double perovskite InAgCs2Br6 in Fm-3m by HSE06 => computed E_g (direct) 1.363 eV [lab value: optical gap = 2.36 eV (powder, diffuse reflectance)]
SiTiN2F2 in Cmmm by LDA (remark: doubtful) => lowest zone-center optical phonon frequency (negative if imaginary) -264.2 1/cm
hexagonal Cd4MgO5 in P63mc, shear strain of +2.4% between the [11-20] and [0001] directions by PBEsol => average nearest-neighbor distance 2.123 angstrom, shortest O–neighbor distance in the first coordination shell 1.957 angstrom, longest O bond length in the first coordination shell 2.207 angstrom
rhombohedral Nb4ZrC2N3 in R3m, +0.8% equibiaxial strain in (0001) by PBEsol => V/N 11.1 Å³/atom
rhombohedral NbRuMn2O6 in R3 by PBEsol (remark: not the ground state) => formation energy from the elements -1.70 eV per atom
orthorhombic MoGeSi in Fdd2 by PBEsol => formation energy from the elements -0.30 eV per atom
Nb4VC2N3 in Cm by PBE => average DOS within approximately ±0.2 eV of the Fermi level 0.463 states/eV per atom
Ga4C in R-3m by LAK (remark: doubtful: it includes the strain energy of another functional's geometry) => formation energy from the elements 0.21 eV per atom
GeSnO4 in Cmmm by LDA => computed E_g (direct) 1.269 eV
hexagonal VMn3GeO7 in P63 by PBE+U => maximum local spin moment 4.610 μB
cubic NbLaO3 in Pm-3m by SevenNet-l3i5 (machine-learned potential) => formation energy from the elements -2.65 eV per atom
wurtzite ZnSe in P63mc by PET-OMAD-S (machine-learned potential) (remark: without LO-TO splitting) => highest-frequency Γ mode without LO–TO splitting 214 1/cm [lab value: ZnSe (zincblende, F-43m): highest zone-centre phonon = 207 cm⁻¹ (Raman scattering)]
β-Si3N4, uniaxial strain ∥ [0001]: +2% by PBEsol => uniaxial stress (+ tensile, − compressive) 9.351 GPa
monoclinic Pt4SiGe3 in Pm, +1% equibiaxial strain in (001) by r2SCAN => average DOS within approximately ±0.2 eV of the Fermi level 0.235 states/eV per atom, strain energy E_s 2.295 meV per atom, mean biaxial stress (tension positive) 2.299 GPa
trigonal In2O3 in P3121, (11-20) in-plane biaxial strain of +1%, no out-of-plane cell relaxation by PBEsol => strain energy E_s 2.275 meV per atom, mean biaxial stress (tension positive) 3.360 GPa
NbMn2 in P63/mmc, spins ferromagnetic by PBEsol => magnetization M 0.17 μ_B/atom
rhombohedral Ga2SeS in R3m by PBE0@PBE => computed band gap E_g 2.45 eV
KMo2AgC2 in P-6m2 by SevenNet-l3i5 (machine-learned potential) => Voigt–Reuss–Hill shear modulus 36.53 GPa, aggregate Young's modulus Y (VRH) 97.10 GPa, elastic stiffness coefficient c11 160.0 GPa, elastic stiffness coefficient c12 87.73 GPa, elastic stiffness coefficient c13 48.11 GPa, elastic stiffness coefficient c33 167.8 GPa
Sc3Al2InN6 in P31m by rev-vdW-DF2 => V/N 13.2 Å³/atom
hexagonal CrBaSi3O9 in P-6c2 by PBE+U => V/N 13.5 Å³/atom
orthorhombic SnPbAg in Fmmm by PBE (remark: doubtful: it includes the strain energy of another functional's geometry) => formation energy from the elements 0.02 eV per atom
orthorhombic Sn2Fe3Mo3 in Amm2 by PBEsol => V/N 15.2 Å³/atom
CdMg3O4 in P3m1 by MACE-MPA-0 (machine-learned potential) => lowest zone-center optical phonon frequency (negative if imaginary) 60.77 1/cm
cubic BiCa6SiN2 in Fm-3m by LDA => formation energy from the elements -1.05 eV per atom
fluorite-type SnO2 by LDA => V/N 10.7 Å³/atom [lab value: SnO2 (P42/mnm): volume = 11.97 Å³/atom (diffraction)]
MgCd3Se2Te2 in P3m1 by PBE+D3 => m_e* 0.09 m_e
Ge in P43212 by HSE06 (remark: doubtful: the step to a band edge, which was taken from another method's bands, may not hold here) => computed band gap E_g 0.74 eV
WTi2VSi4 in Pmm2 by PBE => average DOS within approximately ±0.2 eV of the Fermi level 0.510 states/eV per atom
monoclinic Sn3GeO4 in C2/m, at 3 GPa by rev-vdW-DF2 => hole effective mass (harmonic mean over directions) 1.359 m_e
cubic AlAgK2Cl6 in Fm-3m, +1.6% equibiaxial strain in (001) by PET-MAD-S 1.6+D3(BJ) (machine-learned potential) => V/N 25.3 Å³/atom
Ga2AlPAs2 in P3m1 by LDA => V/N 21.3 Å³/atom
Bi4AsTe4I in C2/m, +1% biaxial strain in the (100) plane by PBE+D3 => V/N 34.4 Å³/atom